DFT results

SnSSe (P3m1) by optB88-vdW => calculated lowest direct band-gap energy E_dir 0.759 eV
Li2MoO4V (C2/m) by DFT-PBEsol => cell length a 10.46 angstrom, b 2.750 angstrom, cell length c 4.764 angstrom, ρ 5.512 g/cm3, average distance from each atom to its closest neighbor 2.022 angstrom, angle β between the conventional lattice vectors a and c 98.62 °
H-LaBO3 (P21/m), (010) surface, 5.1 Å film by PBE+D4 (remark: doubtful: it includes the strain energy of another functional's geometry) => specific surface energy 1.15 J/m^2
ordered W0.5Mo0.5Se0.25S0.25Te1.5 (Cm) by optB88-vdW => formation energy referenced to the Imm2 phases of WMoSTe3 and WMoSeTe3 0.338 meV atom⁻¹
TiNbGe2Si2 (C2) by DFT-PBEsol => closest atom–atom distance 2.556 angstrom
CuPt-ordered GaP0.5As0.5, (11-20) surface, film thickness 8.0 Å by HSE06@PBE => ionisation energy 5.52 eV
HfRe2 (P63/mmc) by DFT-PBEsol => cell length a 5.219 angstrom, cell length c 8.554 angstrom, ρ 18.14 g/cm3, average distance from each atom to its closest neighbor 2.717 angstrom, closest atom–atom distance 2.527 angstrom; vs lab value: a = 5.239, c = 8.584 Å
In2GaP2As (Imm2), (100) surface, 6.2 Å film by HSE06@PBE => calculated bandgap energy 1.25 eV
HfSSe, 2D form by DFT (r2SCAN) => ionisation energy 5.93 eV
ordered Ga0.5Al0.5Bi (P3m1), substitutional Si on the Ga site, +2% equibiaxial strain parallel to (0001), Si doping level 11.1% by DFT-PBEsol => cell length a 4.560 angstrom, cell length c 7.276 angstrom, mean distance between the dopant and its 4 nearest neighbours 2.745 angstrom, atomic volume change ΔΩ/Ω0 -0.190 %
FeB-type SiTi (Pnma), neutral Si vacancy defect, cell size N_atoms = 32 by DFT-PBE => mean density of states in a window of roughly ±0.4 eV centred on EF 0.577 states/eV per atom
ordered Hf0.75Zr0.25Se2 (C2/m), 2D form, 1L nanosheet by PBE0@PBE => calculated lowest direct band-gap energy E_dir 2.098 eV
Al4P3Sb (Cm) by DFT (r2SCAN) => cell length a 13.24 angstrom, b 3.989 angstrom, cell length c 6.918 angstrom
fcc Ti, (001) surface, film thickness 4.1 Å by DFT (r2SCAN) => mean density of states in a window of roughly ±0.2 eV centred on EF 1.218 states/eV per atom
Mn2Cu3 (C2/m) by PET-OMat-S (machine-learned potential) => atomic volume 12.6 Å³/atom
beta-Si2Sr (I41/amd), (100) surface, film thickness 4.4 Å by DFT-PBEsol => specific surface energy 0.93 J/m^2
CN2NbTi2 (Immm), substitutional Mo on the Ti site, 25% Mo-doped by DFT-PBEsol => mean density of states in a window of roughly ±0.4 eV centred on EF 0.401 states/eV per atom
ordered W0.75Mo0.25 (R-3m) by EAM (force field) => atomic volume 15.9 Å³/atom
TiTaAl6 (P4/mmm), Nb substituting for Ta, 1 in 4 by DFT (r2SCAN) => cell length a 3.823 angstrom, cell length c 8.562 angstrom, mean distance between the dopant and its 12 nearest neighbours 2.820 angstrom, atomic volume change ΔΩ/Ω0 0.071 %
C2NbSc (R-3m), (11-20) surface, film thickness 9.5 Å by DFT-PBEsol => calculated bandgap energy 0.00 eV
ordered Hf0.5Zr0.5W0.5Mo1.5 (R3m), neutral Mo vacancy defect, 24-atom supercell, referenced to the pure elements by DFT-PBEsol => E_f 3.64 eV
ordered ZrMo0.5W0.5Te8 (I422) by DFT-PBE => calculated bandgap energy 0.00 eV
ScTeI, sheet by DFT-PBEsol => cell length a 4.055 angstrom, z_max − z_min of the atomic positions 3.427 angstrom
TiSi2, (001) film, about 11 Å thick, with Ni for the outermost Ti by DFT-PBE => mean density of states in a window of roughly ±0.2 eV centred on EF 0.441 states/eV per atom
BiCGaS (R3m) by PBE+D3(BJ) => calculated lowest direct band-gap energy E_dir 1.561 eV
BiGeSbSe4 (R3m) by r2SCAN+rVV10 (remark: doubtful: it includes the strain energy of another functional's geometry) => E_form -0.28 eV/atom
HfZr2TiN4 (P4/mmm), neutral Zr vacancy, 32-atom cell by DFT (r2SCAN) => mean density of states in a window of roughly ±0.4 eV centred on EF 0.360 states/eV per atom
BaSn5 (P6/mmm), Ge substituting for Sn (4-fold site), 3.33% Ge by DFT-PBEsol => cell length a 5.343 angstrom, cell length c 7.010 angstrom, mean distance between the dopant and its 4 nearest neighbours 2.931 angstrom, atomic volume change ΔΩ/Ω0 -0.810 %
ordered In0.5Ga0.5N (P-4m2), neutral H interstitial defect, 32-atom supercell, referenced to the pure elements by MACE-MPA-0 (machine-learned potential) => E_f 0.57 eV
N8Si5Zr (I-4), neutral Si vacancy defect (site 2 of 2), 28-atom supercell, referenced to the pure elements by SevenNet-l3i5 (machine-learned potential) (remark: doubtful: the cell, or its vacuum, may be too small for this result) => E_f 7.17 eV
rock-salt BaS (Fm-3m) by DFT-PBE => atomic volume 33.4 Å³/atom; vs lab value: volume 32.58 Å³/atom (diffraction)
Al3GaP3As (Amm2) by DFT (r2SCAN) (remark: doubtful: it includes the strain energy of another functional's geometry) => E_form -0.66 eV/atom